DFT results

With HSE06@PBE, we obtain for SnGe3S2Se2 in Pm (-0.8% biaxial strain in the (001) plane) a calculated smallest direct gap of 1.559 eV.

Calculations on Pb2OS in P-4m2 with HSE06@PBE yield a calculated smallest direct gap of 1.101 eV.

With HSE06@PBE, we obtain for Cd2HgS2Se in P3m1 (-0.8% biaxial strain in the (0001) plane) a calculated smallest direct gap of 0.924 eV.

Calculations on HgF2 in Fm-3m with HSE06+SOC yield a calculated smallest direct gap of 2.496 eV.

With r²SCAN, we obtain for ScGa2BN4 in P3m1 a calculated smallest direct gap of 2.919 eV.

With RPBE, we obtain for YScTa2O8 in C2 (+1% biaxial strain in the (001) plane) a calculated smallest direct gap of 3.940 eV.

With LDA, we obtain for PbAl2S4 in Cccm a calculated smallest direct gap of 2.413 eV.

Calculations on Na2CO3 in C2/m with r²SCAN yield a calculated smallest direct gap of 4.893 eV.

Calculations on ordered Mg0.5Cd0.25Zn0.25O in P4/mmm (at 6 GPa) with r²SCAN yield a calculated smallest direct gap of 3.308 eV.

Calculations on NaCl-type CaS with GGA-PBEsol yield a calculated smallest direct gap of 3.036 eV. When CaS (Fm-3m) is measured, the smallest direct gap is 5.3 eV.

With HSEsol, we obtain for rock-salt NaF in Fm-3m a calculated smallest direct gap of 8.567 eV. When it is measured, the band gap is 11.5 eV.

With GW (G0W0 from PBE), we obtain for YNbO4 in Cmmm (at 5 GPa) a calculated smallest direct gap of 3.726 eV. When YNbO4 (C2/c) at ambient pressure is measured, the band gap is 4.1 eV.

Calculations on hexagonal BN (-1% biaxial strain in the (0001) plane) with LDA yield a calculated smallest direct gap of 3.560 eV. When BN (hexagonal (h-BN), P63/mmc) is measured, the smallest direct gap is 6.45 eV (film, doped, 300 K, photocurrent excitation spectroscopy).

With r²SCAN, we obtain for cubic CsO4Cl in F-43m (+1% uniaxial strain along [110]) a calculated smallest direct gap of 6.313 eV.

Calculations on AlN with LDA yield a calculated smallest direct gap of 4.408 eV. Experiment gives AlN (P63mc) a band gap of 6.28 eV (wurtzite, 300 K).

With HSE06, we obtain for a 2D sheet of TiSnTeSSe2 (+1% biaxial strain in its plane) (remark: doubtful: the step to a band edge, which was taken from another method's bands, may not hold here) a calculated smallest direct gap of 0.513 eV.

Calculations on pyrite-type HAlO2 (+2.4% uniaxial strain along [001]) with HSE06@PBE yield a calculated smallest direct gap of 7.171 eV.

With GW (G0W0 from LDA), we obtain for ordered Ga0.5Al0.5N in P3m1 (-0.8% biaxial strain in the (0001) plane) a calculated smallest direct gap of 4.191 eV.

Calculations on Ge2SnZrO6 in Fm-3m with LDA (VWN) yield a calculated smallest direct gap of 1.578 eV.

With vdW-DF-cx, we obtain for chalcopyrite MgSiN2 in I-42d (-1.6% uniaxial strain along [001]) a calculated smallest direct gap of 3.664 eV. Measurements on MgSiN2 (Pna21) find a smallest direct gap of 6.35 eV (film, optical transmittance).

With PBE+D3(BJ), we obtain for SnSSe in Cm (-2% biaxial strain in the (001) plane) a calculated smallest direct gap of 0.638 eV.

With HSE06@PBE, we obtain for GeSi2N4 in P2_1/m (+2% biaxial strain in the (001) plane, other dimensions held) a calculated smallest direct gap of 5.222 eV.

With LDA (VWN), we obtain for HfSSe in C2/m a calculated smallest direct gap of 0.274 eV.

With GFN1-xTB (tight binding), we obtain for alpha-Si3N4 in P31c (+1.6% uniaxial strain along [0001]) a calculated smallest direct gap of 4.879 eV. In the lab, unstrained Si3N4 (P31c) shows an optical gap of 5.6 eV (powder, diffuse reflectance edge).

Calculations on ordered MgSn0.5Ge0.5O3 in R3 (+2% uniaxial strain along [11-20], other dimensions held) with GGA-PBE yield a calculated smallest direct gap of 2.975 eV.

Calculations on hexagonal diamond Si in P63/mmc (+1.2% uniaxial strain along [1-100]) with GGA-PBEsol yield a calculated smallest direct gap of 0.809 eV. Experimentally, unstrained Si (diamond, Fd-3m) has a smallest direct gap of 3.4 eV (approximate).

Calculations on a sheet of In5GaTe2Se4 (+1.5% biaxial strain in its plane) with revPBE yield a calculated smallest direct gap of 1.319 eV.

Calculations on a 2D sheet of SnPtSe4 (+1% biaxial strain in its plane) with WC yield a calculated smallest direct gap of 1.286 eV.

Calculations on trigonal Te in P3121 (-2% biaxial strain in the (0001) plane) with HSE06 yield a calculated smallest direct gap of 0.432 eV. When unstrained Te (hexagonal, P3121) is measured, the band gap is 0.33 eV.

Calculations on ordered Mg0.5Cd0.5Se0.25Te0.75 in Fmm2 with HSE06@PBE yield a calculated smallest direct gap of 2.172 eV.

With HSE06, we obtain for In2GaN3 in P3m1 a calculated smallest direct gap of 1.017 eV.

With PBE0@PBE, we obtain for ordered In0.5Ga0.5S in P-6m2 a calculated smallest direct gap of 2.471 eV.